compound; symmetry; method; remark; net magnetic moment [μB per atom]; experiment
Fe2(SeO3)3; P63/m; vdW-DF2; in its own antiferromagnetic order; 0.00; -
rocksalt europium monoxide; -; rev-vdW-DF2; -; 3.46; saturation moment per atom 3.5 μB (NaCl type, 0 K)
hauerite (manganese disulfide); Pa-3, No. 205; BLYP; in its own antiferromagnetic order; 0.00; -
C2GeTi3 MAX phase; -; optB88-vdW; -; 0.00; -
marcasite iron ditelluride; Pnnm, No. 58; PBE+D3; -; 0.00; -
BiMnO3; C2/c; optB88-vdW; -; 0.80; saturation moment per atom 0.78 μB (monoclinic perovskite, ceramic, 5 K, magnetization)
α-VIr; Cmmm; vdW-DF3-opt2; -; 0.00; -
layered perovskite distrontium ruthenate; I4/mmm, No. 139; RPBE; in its own antiferromagnetic order; 0.00; -
TiFe; Pm-3m; PBE; -; 0.00; -
hexagonal Ge3La5; P6_3/mcm, No. 193; LDA; -; 0.00; -
FeSi2; Cmce; vdW-DF-cx; -; 0.00; -
cubanite (CuFe2S3); Pnma; LDA; it relaxed far from the starting structure; 0.00; -
orthoferrite YbFeO3; Pnma; RPBE; -; 0.10; saturation moment per atom 0.009 μB (orthoferrite, in a saturating field, weak ferromagnetic moment of canted antiferromagnet)
Mn2ZnAs2; P-3m1; revPBE; in its own antiferromagnetic order; 0.00; -
tetragonal trinickel phosphide; -; PBE+U; in its own antiferromagnetic order; 0.00; -
orthorhombic Rh2Si; Pnma, No. 62; r2SCANh; -; 0.12; -
hcp Co; P63/mmc; r2SCAN; -; 1.75; saturation moment per atom 1.715 μB (hcp, 0 K)
kamiokite (Fe2Mo3O8); -; r2SCAN; in its own antiferromagnetic order; 0.00; -
tetragonal Mn3O8Ta2; I4_1/a, No. 88; PBE; in its own antiferromagnetic order; 0.00; -
fluorite-type LaH2; Fm-3m; LAK; -; 0.04; -
T′-neodymium cuprate; -; r2SCAN0; "in its own antiferromagnetic order; 4f moments left out"; 0.00; -
orthorhombic nickel sulfate (NiSO4); Cmcm, No. 63; PBE; in its own antiferromagnetic order; 0.00; -
rhombohedral titanium trifluoride; -; HSEsol; -; 0.25; -
monoclinic CeNaP2Se6; P2_1/c, No. 14; MS2; -; 0.10; -
tetragonal dimolybdenum nitride; -; vdW-DF2; -; 0.00; -
orthorhombic terbium manganite (TbMnO3); Pnma, No. 62; HSE06+D3; "in its own antiferromagnetic order; 4f moments left out"; 0.00; -
cubic CoFe2Ga; F-43m, No. 216; PBE0; in its own antiferromagnetic order; 0.00; CoFe2Ga (L2_1, Fm-3m): saturation moment per atom 1.27 μB
ZrAu2; I4/mmm; BEEF-vdW; -; 0.07; -
Heusler GaNi2Ti; Fm-3m, No. 225; PBE; -; 0.00; -
cubic MnO4V2; -; RPBE; -; 0.14; saturation moment per atom 0.3 μB (spinel, 4.2 K)
orthorhombic La3Ni; Pnma, No. 62; B3LYP; -; 0.00; -
α-manganese(III) oxide; Pbca, No. 61; LDA; -; 0.20; -